Computed values

AlBN2 (No. 160), (11-20) surface, 4.3 Å film | DFT (r2SCAN) | average nearest-neighbor distance: 1.570 Å | distance between the top and bottom atomic planes of the slab: 3.053 Å | minimum distance between any two atoms: 1.437 Å
BeCl2 (P-3m1), sheet, 3 layers | rev-vdW-DF2 | ionization energy: 7.77 eV
TaTiV2Si8 (No. 21) | PET-OMat-S (machine-learned potential) | bulk modulus K: 167 GPa
BaSrPb2 (No. 6) | DFT-PBEsol | atomic volume: 37.9 A^3/atom
Ta4WC5 (No. 87), (100) surface, 14.1 Å film | DFT-PBE | surface energy γ: 1.91 J m⁻²
GaAl2N3 (No. 186), point defect Ge_Al (site 2 of 2), 1 in 16 | DFT-PBE | lattice constant a: 3.169 Å | lattice constant c: 15.38 Å | average distance from the dopant site to its 4 nearest neighbors: 1.976 Å | ΔV_atom/V_atom: 1.251 %
fcc Co, (001) surface, 15.8 Å film | WC | DOS within ~0.2 eV of EF: 1.195 states/eV per atom | spin polarization ratio near the Fermi energy: -74.59 % | highest spin magnetic moment among all atomic sites: 1.846 μB
SiGe7 (P3m1), neutral Si-on-Ge antisite (site 3 of 7), 72-atom cell | DFT-PBEsol | avg. 1NN radial relaxation around the defect (+ outward, − inward): -0.039 Å | largest displacement of a host atom: 0.042 Å
rock-salt CaSe, (110) surface, 8.4 Å film | DFT-PBE | average nearest-neighbor distance: 2.863 Å | distance between the top and bottom atomic planes of the slab: 6.440 Å | minimum distance between any two atoms: 2.834 Å
Sn2GeSi (P3m1) | DFT-PBE | DOS within ~0.4 eV of EF: 0.129 states/eV per atom
rock-salt TaC | DFT-PBEsol | DOS within ~0.4 eV of EF: 0.313 states/eV per atom
LiNiO2 (No. 141) | DFT (r2SCAN) | DOS within ~0.2 eV of EF: 0.286 states/eV per atom
low cristobalite (SiO2), (001) surface, 8.9 Å film | HSE06@PBE | calculated electronic band gap: 5.48 eV [lab value: bulk SiO2 (phase not stated): band gap 9.0 eV (indirect)]
WMoGe2Si2 (Amm2), neutral W-on-Mo antisite, 36-atom cell | r2SCAN+SOC | DOS within ~0.4 eV of EF: 0.150 states/eV per atom
Co2NiSi6 (No. 164), neutral point defect V_Si (next to 4 Co), 36-atom cell | DFT-PBEsol | DOS within ~0.4 eV of EF: 0.297 states/eV per atom
Sn2GeSiO8 (No. 12) | DFT (r2SCAN) | lattice constant a: 9.055 Å | b-axis length: 6.002 Å | lattice constant c: 4.544 Å
WCrO6 (P4/n), sheet, 2 layers | DFT (LDA) (remark: doubtful) | cleaving energy: 0.66 J m⁻²
CoPdSi2 (No. 4), (100) surface, 13.9 Å film | DFT-PBE | average nearest-neighbor distance: 2.384 Å | distance between the top and bottom atomic planes of the slab: 12.38 Å | minimum distance between any two atoms: 2.301 Å
β-CuCl, (11-20) surface, 7.4 Å film | hybrid DFT (HSE06) | CBM depth below vacuum: 3.50 eV
ZrNF (No. 216), (110) surface, 9.1 Å film | AM05 | calculated minimum vertical band gap: 2.924 eV
TiGeSi (No. 15), (001) surface, 10.8 Å film | revPBE (remark: doubtful: it includes the strain energy of another functional's geometry) | surface energy γ: 1.49 J m⁻²
B3 ZnO, (110) surface, 6.5 Å film | SevenNet-0+D3(BJ) (machine-learned potential) | surface energy γ: 1.17 J m⁻²
Zn2Al5 (No. 12), point defect Sn_Zn, under +1.5% of biaxial strain in the (001) plane ({311} on the underlying cubic axes), 1 in 10 | vdW-DF-cx (remark: doubtful: it includes the strain energy of another functional's geometry) | energy of substitution: 0.29 eV
K3NaAg8S6 (No. 8) | DFT (r2SCAN) | avg. distance from K to its 13 NNs: 3.449 Å | avg. distance from Na to its 13 NNs: 3.395 Å
In2AlSb3 (No. 119), point defect Te_Sb (next to 4 In), 1 in 15 | PBE+D3(BJ) | calculated energy gap between occupied and unoccupied states: 0.000 eV
InGaSb2 (No. 1), point defect Te_Sb (next to 2 Ga and 2 In), 1 in 18 | DFT (r2SCAN) (remark: doubtful: it includes the strain energy of another functional's geometry) | energy of substitution: -0.02 eV
CdPO3, two-dimensional crystal | DFT (r2SCAN) | CBM depth below vacuum: 5.83 eV
wurtzite GaP (No. 186) | revPBE+D3(BJ) | calculated max. energy gap near EF: 1.329 eV | calculated energy gap between occupied and unoccupied states: 1.329 eV [lab value: GaP (P63mc): band gap 2.19 eV (nanostructure, film, 10 K, photoluminescence excitation)]
Li2CoTiO4 (No. 12), point defect Ni_Li, 12.5% Ni | DFT-PBE | calculated energy gap between occupied and unoccupied states: 0.000 eV
Co3Ru (No. 194), (0001) surface, 8.0 Å film | DFT-PBEsol | spin polarization ratio near the Fermi energy: -1.12 % | highest spin magnetic moment among all atomic sites: 1.575 μB
HfTiSi2 (No. 31), (100) surface, 3.7 Å film | DFT-PBEsol | surface energy γ: 2.19 J m⁻²
Hf5Nb3C8 (No. 123) | DFT-PBE (remark: doubtful: it includes the strain energy of another functional's geometry) | heat of formation: -0.84 eV/atom